compound  space group  case  experiment  functional  remark  result
intermetallic Ta₂Mo  No. 69  -  -  EAM (force field)  -  lowest zone-center optical phonon frequency (negative if imaginary) 73.29 1/cm
(100)-oriented monoclinic aluminum orthoniobate surface  No. 12  11.7 Å thick film  -  SevenNet-0 (machine-learned potential)  -  surface energy per unit area 1.28 J/m2
ordered Co₃NiSi₀.₅Ge₁.₅  No. 6  -  -  SCAN  -  electronic density of states near the Fermi level (within about 0.4 eV) 0.545 states/eV per atom; spin polarization ratio near the Fermi energy -19.95 %; maximum atom-resolved spin moment 1.257 μ_B
(0001)-oriented ilmenite-type lithium metatantalate surface  No. 148  19.3 Å thick film  bulk LiTaO3 (R3c): smallest direct gap 4.9 eV (298 K)  PBEsol  -  theoretical E_g (direct) 4.438 eV
ordered SnS₁.₅Se₀.₅  No. 156  -  -  PBE  -  theoretical largest gap near E_F 0.272 eV; theoretical occupied-unoccupied gap 0.272 eV
ordered In₀.₅GaAl₀.₅O₃  No. 8  -  -  PBEsol  -  theoretical largest gap near E_F 2.216 eV; theoretical occupied-unoccupied gap 2.216 eV
NaCl-type scandium monocarbide  -  -  -  PBE  -  incompressibility 153 GPa
ordered GaSe₀.₅S₀.₅  No. 160  -  -  PBE0@PBE  -  theoretical E_g (direct) 2.441 eV
ordered Hf₀.₅Zr₀.₅NiAl  No. 189  -  -  PBEsol  -  electronic density of states near the Fermi level (within about 0.4 eV) 0.539 states/eV per atom
intermetallic Co₄Pd₃  -  (100)-oriented film, around 10 Å thick, {211} surface in the parent cubic setting, substitutional Pt on the outermost Pd sites  -  PBEsol  -  magnetic moment 1.20 Bohr magnetons per atom
(100)-oriented ordered PbS₀.₅Se₀.₅ surface  No. 129  8.6 Å thick film  -  PBEsol  -  valence band maximum below the vacuum level 4.55 eV
TaWO4  Cmmm  (010) surface, 3.5 Å film  -  PBEsol  -  WF 5.16 eV
Bi2Te3-type In2Te3  R-3m  sheet, 1 layer  -  LDA  -  electronic density of states near the Fermi level (within about 0.2 eV) 0.419 states/eV per atom
(100)-oriented ordered Sc₀.₇₅Ga₀.₂₅N surface  No. 139  6.7 Å thick film  -  PET-OMat-S (machine-learned potential)  -  surface energy per unit area 1.02 J/m2
(0001)-oriented hcp elemental magnesium surface  No. 194  15.4 Å thick film  Mg (P63/mmc): mean surface energy 0.79 J/m²  rSCAN  doubtful: it includes the strain energy of another functional's geometry  surface energy per unit area 0.54 J/m2
manganese iron silicide (MnFe₂Si)  No. 225  -  a = 5.67 Å (polycrystal, 295 K, X-ray diffraction)  LDA  -  length of lattice vector a 5.478 Å; density 7.868 g/cm³; average nearest-neighbour interatomic distance 2.372 Å; minimum interatomic distance 2.372 Å
GeSi₂N₄  No. 6  O_N center (site 4 of 8), 1 out of 16  -  PBE+D3(BJ)  doubtful: it includes the strain energy of another functional's geometry  substitutional energy 0.41 eV
MnCoB  Fmmm  -  -  r2SCAN  -  electronic density of states near the Fermi level (within about 0.4 eV) 0.635 states/eV per atom; spin polarization ratio near the Fermi energy -22.80 %; maximum atom-resolved spin moment 1.608 μ_B
(112̄0)-oriented Zn₂PI surface  No. 156  6.0 Å thick film  -  PBE0@PBE  -  E_vac − E_CBM 2.89 eV
ordered Ge₀.₂₅Si₀.₇₅  No. 26  Sb_Ge center, 1 out of 8  -  LDA  doubtful: it includes the strain energy of another functional's geometry  substitutional energy 1.01 eV
PdNi3  Pmmm  -  -  SevenNet-0 (machine-learned potential)  without LO-TO splitting  highest phonon wavenumber at q = 0 (without LO–TO splitting) 267 1/cm
Rh  Fm-3m  (111) surface, 4.4 Å film  -  vdW-DF-C09  -  surface energy per unit area 2.78 J/m2
ordered In₀.₅Ga₀.₅Se  No. 160  ultrathin sheet, 3-layer slab  -  PBE+D3(BJ)  -  cleavage energy 0.32 J/m2
LiMg2Sn  Cm  (010) surface, 9.7 Å film  -  LDA  -  average nearest-neighbour interatomic distance 2.898 Å; slab thickness between the outermost nuclei 8.447 Å; minimum interatomic distance 2.851 Å
NiSi2P3  -  (010) film, about 11 Å thick (on the ordered crystal's own axes)  -  r2SCAN  -  electronic density of states near the Fermi level (within about 0.2 eV) 0.398 states/eV per atom
nickel zirconium phosphide (NiZrP₂)  No. 129  -  -  PBE  -  length of lattice vector a 3.612 Å; c-axis lattice parameter 8.951 Å; density 6.024 g/cm³; average nearest-neighbour interatomic distance 2.464 Å; minimum interatomic distance 2.281 Å
CuAgGa2Se4  I-4  Pb substituting for Cu, 1 in 4  -  r2SCAN  -  substitutional energy 1.53 eV
aluminum gallium nitride (Al₅GaN₆)  No. 157  -  -  PBEsol  -  length of lattice vector a 5.412 Å; c-axis lattice parameter 5.029 Å; density 3.759 g/cm³; average nearest-neighbour interatomic distance 1.896 Å; minimum interatomic distance 1.886 Å
Nb4BCP2  P-3m1  neutral C-on-P antisite, 32-atom cell  -  PBEsol  -  electronic density of states near the Fermi level (within about 0.4 eV) 0.261 states/eV per atom
orthorhombic B4N3As  Pmm2, No. 25  zinc-on-boron substitution (next to 3 N), on 1 of 16 sublattice sites  -  revTPSS  -  electronic density of states near the Fermi level (within about 0.4 eV) 0.035 states/eV per atom
scandium indium aluminum nitride (Sc₃In₂AlN₆)  No. 12  -  -  PET-OMAD-S (machine-learned potential)  -  incompressibility 199 GPa
(001)-oriented beta-TaNO surface  No. 14  10.3 Å thick film  -  PBE  -  average nearest-neighbour interatomic distance 1.977 Å; slab thickness between the outermost nuclei 9.946 Å; minimum interatomic distance 1.919 Å